First-principles data

We ran r²SCANh on ordered Hg₀.₅Zn₀.₅S₀.₇₅Se₀.₂₅ (P3m1) and found that its calculated band gap is 0.7 eV.

When ordered W₀.₅Mo₀.₅N (Pmm2) (+0.75% uniaxial strain along [010]) is calculated with r²SCAN+rVV10, the calculated band gap is 0.0 eV.

When ordered BaZr₀.₅Ti₀.₅O₃ (P4/mmm) (at 16 GPa) is calculated with HSE03, the calculated band gap is 3.8 eV. Measurements on BaZr0.5Ti0.5O3 (alloy, Pm-3m) at ambient pressure find a band gap of 3.3 eV (diffuse reflectance).

We ran GW (G0W0@PBE) on ordered Si₀.₆₂₅Ge₀.₃₇₅ (P4̄3m) (+2.4% biaxial strain in the (111) plane) and found that its calculated band gap is 0.8 eV.

When Li2TaNbO6 (R-3) (+3% uniaxial strain along [0001]) is calculated with PBE, the calculated band gap is 2.7 eV.

We ran HSE06@PBE on GeHf₂N₄ (P2₁/m) and found that its calculated band gap is 2.7 eV.

We ran PBE on linnaeite (tricobalt tetrasulfide) (+1.5% biaxial strain in the (110) plane, other dimensions held) and found that its calculated band gap is 0.0 eV.

When the magnesium indium aluminum oxide MgInAlO₄ (Imma) (+1% uniaxial strain along [001]) is calculated with PBEsol, the calculated band gap is 2.6 eV.

When zinc silicon nitride (ZnSiN₂) (P3m1) is calculated with GW (G0W0@PBE), the calculated band gap is 1.7 eV.

We ran LDA on Si2N2O (Cmc21) (+1.2% biaxial strain in the (010) plane) and found that its calculated band gap is 4.7 eV.

We ran PBE0 on ordered Hf₀.₅Ti₀.₅O₂ (P4̄m2) (at 20 GPa) and found that its calculated band gap is 4.7 eV. Experiment gives Hf0.5Ti0.5O2 (orthorhombic, Pbcn) an optical gap of 3.42 eV (nanostructure, nanocrystalline sputtered film, allowed indirect transition, optical transmission).

When rock-salt lithium chloride (+2% uniaxial strain along [111]) is calculated with rSCAN, the calculated band gap is 7.0 eV. As measured, unstrained LiCl (Fm-3m) has a band gap of 9.33 eV.

When CoNiGeSi (Pm) (+6.75% shear strain between [001] and [010]) is calculated with PBEsol, the calculated band gap is 0.0 eV.

We ran HSE06 on Sc2Al3B3N8 (Pm) and found that its calculated band gap is 3.5 eV.

When WMoSSe3 (P3m1) is calculated with LDA, the calculated band gap is 0.7 eV.

When Al8Te2Se3S3 (P3m1) (on the lattice of Ga8Te2Se3S3) is calculated with HSEsol, the calculated band gap is 1.3 eV.

We ran PBEsol on the tantalum vanadium nitride TaVN₂ (P6̄) (+1.5% uniaxial strain along [1-100]) and found that its calculated band gap is 0.0 eV.

We ran LDA on intermetallic PtNiCu₃ (P3m1) (on the lattice of PtNiAl3) and found that its calculated band gap is 0.0 eV.

When Rb2PtC2 (P-3m1) is calculated with HSEsol, the calculated band gap is 1.7 eV.

When Zn₂TiSiO₆ (R3) is calculated with TASK, the calculated band gap is 3.4 eV.

We ran HSE06 on GeSSe (Cc) (-1% uniaxial strain along [001]) and found that its calculated band gap is 2.9 eV.

When GeBi₂S₂Te₂ (I4̄m2) is calculated with PBE0, the calculated band gap is 0.6 eV.

We ran PBE on intermetallic Ag₃Cu₃Sn₂ (Pmm2) (-1% biaxial strain in the (001) plane) and found that its calculated band gap is 0.0 eV.

When the strontium titanium iron oxide Sr₂TiFeO₆ (P4/mmm) (on the lattice of Sr2RuFeO6) is calculated with HSEsol, the calculated band gap is 0.0 eV.

When wurtzite cadmium sulfide is calculated with r2SCAN, the calculated band gap is 1.6 eV. In the lab, it shows a band gap of 2.4 eV (greenockite).

When PbHg2Zn2O5 (C2/m) is calculated with PBE (remark: doubtful: the gap is so narrow that the bands may be crossed or inverted), the calculated band gap is 0.1 eV.

When ordered Mg₀.₈₇₅Zn₀.₁₂₅O (P2/m) is calculated with r2SCAN, the calculated band gap is 4.4 eV.

When CdZnSeTe (P3m1) is calculated with LDA+SOC, the calculated band gap is 0.2 eV.

When intermetallic Sc₂PtPdBi₂ (R3m) is calculated with PBEsol, the calculated band gap is 0.0 eV.

We ran BLYP on ZrOHCl (Pmm2) and found that its calculated band gap is 0.0 eV.

When lithium nitride (Li₃N) (P6/mmm) (+1.5% biaxial strain in the (10-10) plane) is calculated with GW (G0W0@PBE), the calculated band gap is 1.7 eV. Experimentally, unstrained Li3N (P6/mmm) has a band gap of 2.2 eV (300 K).

We ran HSE06 on Zn₄As₂S (P3m1) and found that its calculated band gap is 0.0 eV.